First-principles data

compound  symmetry  system  method  remark  result  lab value
Ba3In2O6  I4/mmm  (101) surface, 8.2 Å film  rev-vdW-DF2  doubtful: it includes the strain energy of another functional's geometry  surface formation energy 0.79 J m⁻²  -
LiMgVO4  Cmcm, no. 63  Cd_{Li}, substituted fraction x = 1/4  DFT-PBEsol  -  total spin moment ms of the cell 0.999 μB; maximum local spin moment 0.518 μB  -
Ge2Si  P3m1  neutral Ge-on-Si antisite (site 1 of 2), 24-atom cell  DFT (LDA)  -  calculated widest DOS gap near the Fermi level EF 0.267 eV; calculated HOMO-LUMO gap 0.267 eV  -
TaW3S6Te2  P3m1, no. 156  -  PBE+D3(BJ)  doubtful  density of states within about 0.4 eV of the Fermi energy 0.252 states/eV per atom  -
Ag  Fm-3m, no. 225  (111) facet, film thickness 12.0 Å  DFT-PBE  -  surface formation energy 0.76 J m⁻²  Ag (Fm-3m): mean surface energy = 1.14 J/m² (crystal-vapor)
MnNiTe2  P-3m1, no. 164  (10-10) facet, film thickness 10.5 Å  WC  -  density of states within about 0.2 eV of the Fermi energy 0.555 states/eV per atom; spin polarisation near the Fermi level 19.23 %; maximum local spin moment 4.089 μB  -
cubic K2SiF6  Fm-3m, no. 225  neutral V_{F}, 36 atoms per supercell  DFT-PBE  -  calculated widest DOS gap near the Fermi level EF 4.707 eV; calculated HOMO-LUMO gap 1.374 eV  undoped K2SiF6 (Fm-3m): optical gap = 9.6 eV (powder, 7.3 K, exciton peak in synchrotron VUV luminescence excitation spectrum)
LiSbTe2  P-3m1  neutral Te vacancy, 36-atom cell, from the pure elements  rev-vdW-DF2  doubtful  E_f 1.67 eV  -
delta-MoN  P63mc  neutral Mo vacancy (site 1 of 2), 32-atom cell  DFT-PBE  -  mean outward relaxation of the nearest neighbours around the defect 0.001 Å; maximum host-atom displacement Δr_max 0.132 Å  -
HfTiO4  Pc, no. 7  neutral Ti_{Hf}, 24 atoms per supercell, pure elements as reference  AM05  doubtful: it includes the strain energy of another functional's geometry  E_f 1.88 eV  -
TiAg3  Pm-3m  -  DFT-PBE  -  density of states within about 0.4 eV of the Fermi energy 1.721 states/eV per atom; maximum local spin moment 0.001 μB; spin polarisation near the Fermi level 44.74 %  -
Li2La2Si3  Cmcm  -  DFT-PBEsol  -  theoretical density 4.397 g/cc; nearest-neighbor distance averaged over all atoms 2.688 Å; unit cell dimension a 4.468 Å; unit-cell edge length b 18.63 Å; c 6.823 Å; average nearest-neighbor distance around Si (CN = 3) 2.517 Å  a = 4.5, b = 18.803, c = 6.896 Å (X-ray diffraction, on the paper's own axes)
Hf4C3N  Cmmm, no. 65  -  DFT-PBEsol  -  unit cell dimension a 6.483 Å; unit-cell edge length b 9.165 Å; c 3.242 Å  -
NaFeAs  P4/nmm, no. 129  -  DFT (LDA)  -  density of states within about 0.2 eV of the Fermi energy 0.513 states/eV per atom  -
GaAlO3  R-3, no. 148  neutral Al_{Ga}, 40 atoms per supercell  DFT-PBEsol  -  mean outward relaxation of the nearest neighbours around the defect -0.050 Å; maximum host-atom displacement Δr_max 0.063 Å  -
Si6GeC2Sn3  Cm, no. 8  -  LAK  doubtful: it includes the strain energy of another functional's geometry  alloy formation enthalpy from the Cm parent compounds Si2GeSn and Si2CSn 142.9 meV/atom  -
Hf2CN  P-3m1, no. 164  (10-10) facet, film thickness 5.5 Å  DFT (LDA)  -  density of states within about 0.2 eV of the Fermi energy 0.770 states/eV per atom  -
AuAg2  Cm, no. 8  neutral V_{Ag} (site 2 of 8), 36 atoms per supercell  DFT (LDA)  doubtful  density of states within about 0.4 eV of the Fermi energy 0.246 states/eV per atom  -
diamond (C)  -  (111) facet, 16.4 Å film with H-terminated surfaces  rSCAN  -  valence band maximum below the vacuum level 3.57 eV  -
AlInGa6P4As4  P1, no. 1  -  DFT-PBEsol  -  theoretical density 4.637 g/cc; nearest-neighbor distance averaged over all atoms 2.390 Å; unit cell dimension a 6.863 Å; unit-cell edge length b 7.923 Å; c 7.931 Å; average nearest-neighbor distance around In (CN = 4) 2.541 Å  -
Hf2TaNbC4  P2/m  neutral C vacancy (next to 3 Hf, 1 Nb and 2 Ta), 32-atom cell  DFT-PBE  -  density of states within about 0.4 eV of the Fermi energy 0.288 states/eV per atom  -
HfSiO4  F-43m, no. 216  -  HSE06@PBE  -  calculated widest DOS gap near the Fermi level EF 6.433 eV; calculated HOMO-LUMO gap 6.433 eV  HfSiO4 (amorphous): band gap = 6.0 eV
CoFe  Cmmm, no. 65  (010) facet, film thickness 12.1 Å  RPBE  -  E_vac − EF 4.47 eV  -
Pt3Se4Te2  P3m1, no. 156  two-dimensional (2D) nanosheet, 1 layer thick  DFT-r2SCAN  doubtful: it includes the strain energy of another functional's geometry  ΔHf -0.39 eV/atom  -
In2GaP3  P3m1, no. 156  neutral Ga_{In} (site 1 of 4), 36 atoms per supercell, pure elements as reference  DFT-PBEsol  -  E_f -0.41 eV  -
NaSnP  P63mc  neutral P-on-Sn antisite, 24-atom cell  rSCAN  -  calculated HOMO-LUMO gap 0.000 eV  -
Zr3GeO8  I-42m, no. 121  vanadium on the Zr site (4-fold site), 16.7% V substitution  DFT-PBE  -  calculated widest DOS gap near the Fermi level EF 1.921 eV; calculated HOMO-LUMO gap 0.344 eV  -
GaScO3  Cm  neutral O vacancy (next to 1 Ga and 2 Sc), 30-atom cell, from the pure elements  DFT-PBE  -  E_f 5.21 eV  -
HgZnS2  P3m1, no. 156  (11-20) facet, film thickness 5.9 Å  HSE06@PBE  -  electron affinity (EA) 3.85 eV  -
WMo3S8  Cm, no. 8  Cr_{Mo} (site 2 of 2), substituted fraction x = 1/6  GFN1-xTB (tight binding)  doubtful: it relaxed to a cell whose proportions differ from the given one's by over 8%  calculated widest DOS gap near the Fermi level EF 0.677 eV; calculated HOMO-LUMO gap 0.677 eV  -
LaYP2O8  I-4m2, no. 119  -  SevenNet-0 (machine-learned potential)  -  shear sound speed (polycrystalline) 3.082 km/s; θD^el 436.1 K  -
MoAs  P6_3/mmc, no. 194  neutral V_{Mo} (site 1 of 2), Mo-rich limit, 32-atom supercell  DFT-r2SCAN  -  E_f 1.27 eV  -